First-principles data

## Ca₂YAu₃ (space group Cmmm, no. 65)
r2SCAN+rVV10 results
rigidity modulus: 28 GPa
E-modulus: 74 GPa

## Sc₂Zr₂O₇ (space group Fd3̄m, no. 227)
r2SCAN meta-GGA results
rigidity modulus: 86 GPa
E-modulus: 223 GPa

## Li2Mn3O7 (space group P-1)
r2SCAN meta-GGA results
rigidity modulus: 54 GPa
E-modulus: 138 GPa

## Ca₂MnSbO₆ (space group C2/m, no. 12)
r2SCAN+U results
rigidity modulus: 73 GPa
E-modulus: 188 GPa

## TaNbO4 (space group I41/a)
r2SCAN meta-GGA results
rigidity modulus: 96 GPa
E-modulus: 255 GPa

## spinel ZnSc₂S₄
r2SCAN+rVV10 results
rigidity modulus: 37 GPa
E-modulus: 96 GPa

## LiNbO3-type ZnSnO3 (space group R3c)
GGA-PBEsol results
rigidity modulus: 76 GPa
E-modulus: 201 GPa

## MnFeCo₂ (space group P4/mmm, no. 123)
r2SCAN meta-GGA results
rigidity modulus: 124 GPa
E-modulus: 310 GPa

## Sc₄SbTe₃ (space group I4/mmm, no. 139)
r2SCAN meta-GGA results
rigidity modulus: 36 GPa
E-modulus: 91 GPa

## Ti₃GaC (space group Pm3̄m, no. 221)
r2SCAN meta-GGA results
rigidity modulus: 106 GPa
E-modulus: 261 GPa

## Hf4Se (space group I-42d)
r2SCAN meta-GGA results
rigidity modulus: 54 GPa
E-modulus: 141 GPa

## BaCo2(PO4)2 (space group P-3)
r2SCAN+U results
rigidity modulus: 21 GPa
E-modulus: 58 GPa

## C15 Laves phase BaPt₂
r2SCAN meta-GGA results
rigidity modulus: 42 GPa
E-modulus: 112 GPa

## Cs₂Hf₃Se₆ (space group C2/m, no. 12)
r2SCAN+rVV10 results
rigidity modulus: 25 GPa
E-modulus: 62 GPa

## CaCu5-type SrPt₅
r2SCAN+rVV10 results
rigidity modulus: 81 GPa
E-modulus: 211 GPa

## Ba₂As (space group I4/mmm, no. 139)
r2SCAN+rVV10 results
rigidity modulus: 18 GPa
E-modulus: 45 GPa

## Sc₃AlO₆ (space group Cmc2₁, no. 36)
r2SCAN meta-GGA results
rigidity modulus: 76 GPa
E-modulus: 199 GPa

## RbSc(SeO₃)₂ (space group P6₃mc, no. 186)
r2SCAN meta-GGA results
rigidity modulus: 24 GPa
E-modulus: 61 GPa

## Hf3Fe8Ga (space group P3m1)
r2SCAN meta-GGA results
rigidity modulus: 77 GPa
E-modulus: 197 GPa

## ordered ZnGeAs₀.₅P₁.₅ (space group C2, no. 5)
r2SCAN meta-GGA results
rigidity modulus: 52 GPa
E-modulus: 129 GPa

## LiSr₃RuO₆ (space group R3̄c, no. 167)
r2SCAN meta-GGA results
rigidity modulus: 57 GPa
E-modulus: 144 GPa

## Mg2VO3 (space group P-3m1)
r2SCAN+U results
rigidity modulus: 125 GPa
E-modulus: 303 GPa

## Sr₃ZnO₄ (space group R3̄c, no. 167)
r2SCAN meta-GGA results
rigidity modulus: 49 GPa
E-modulus: 124 GPa

## Bi₂S₃ (bismuth sulfide) (space group P2₁/c, no. 14)
r2SCAN+rVV10 results
rigidity modulus: 14 GPa
E-modulus: 35 GPa
measured: Bi2S3 (Pnma): Young's modulus 41.5 GPa